Computed values

We ran r2SCAN+rVV10 on AuIn2Se4 (I-4, no. 82) and found that its calculated electronic band gap E_g with SOC included is 0.00 eV.
We ran r²SCAN on Zr5GaSb3 (P63/mcm, no. 193) and found that its calculated electronic band gap E_g with SOC included is 0.00 eV.
When Ca3Pt2 (R-3) is calculated with r²SCAN, the calculated electronic band gap E_g with SOC included is 0.00 eV.
When Ta6Mo5Zn (Immm) is calculated with r²SCAN, the calculated electronic band gap E_g with SOC included is 0.00 eV.
We ran r²SCAN on BaNiAuP (P4/nmm, no. 129) and found that its calculated electronic band gap E_g with SOC included is 0.00 eV.
We ran r2SCAN+U on Pu2Br2Cl3 (C2/m) and found that its calculated electronic band gap E_g with SOC included is 0.00 eV.
We ran r²SCAN on HfZr2Rh5 (Pbam, no. 55) and found that its calculated electronic band gap E_g with SOC included is 0.00 eV.
We ran HSE on ordered La2Sn0.5Si0.5Te (P2/m, no. 10) and found that its calculated electronic band gap E_g with SOC included is 0.00 eV.
We ran r2SCAN+rVV10 on Cs3CeNp3S8 (R-3m, no. 166) and found that its calculated electronic band gap E_g with SOC included is 0.00 eV.
When Ti3CrIr2 (P4/mmm, no. 123) is calculated with r²SCAN, the calculated electronic band gap E_g with SOC included is 0.00 eV.
When IrGa2Al (Cmcm, no. 63) is calculated with r²SCAN, the calculated electronic band gap E_g with SOC included is 0.00 eV.
When La2Rh4InSb3 (P-4m2, no. 115) is calculated with r²SCAN, the calculated electronic band gap E_g with SOC included is 0.00 eV.
When HgCr4Se8 (F-43m) is calculated with r²SCAN, the calculated electronic band gap E_g with SOC included is 0.00 eV.
As measured, Ni3Sn (P63/mmc) has a band gap of 0 eV (metallic, no gap). We ran r²SCAN on Ni3Sn (Pmmn) and found that its calculated electronic band gap E_g with SOC included is 0.00 eV.
When BiPt3O8 (P63mc, no. 186) is calculated with HSE, the calculated electronic band gap E_g with SOC included is 0.00 eV.
We ran r²SCAN on Tm2Pt (Pnma, no. 62) (remark: 4f levels left out) and found that its calculated electronic band gap E_g with SOC included is 0.00 eV.
When strontium peroxide (Pnma, no. 62) is calculated with HSE, the calculated electronic band gap E_g with SOC included is 4.25 eV.
We ran r²SCAN on Ag5Sb4 (I4/mmm, no. 139) and found that its calculated electronic band gap E_g with SOC included is 0.00 eV.
We ran r²SCAN on ordered Sr0.5Ca0.5PtGa (P-3m1, no. 164) and found that its calculated electronic band gap E_g with SOC included is 0.00 eV.
When Ce4PaO10 (I4/mmm, no. 139) is calculated with r²SCAN, the calculated electronic band gap E_g with SOC included is 0.00 eV.
When Pd5Zn2Sb (Fmm2, no. 42) is calculated with r²SCAN, the calculated electronic band gap E_g with SOC included is 0.00 eV.
When Rb4PbNp3O12 (Im-3m, no. 229) is calculated with r2SCAN+U, the calculated electronic band gap E_g with SOC included is 1.43 eV.
We ran r²SCAN on SrHfCu10 (Pmmm) and found that its calculated electronic band gap E_g with SOC included is 0.00 eV.
When Ca3InBi2N (Immm, no. 71) is calculated with HSE, the calculated electronic band gap E_g with SOC included is 0.00 eV.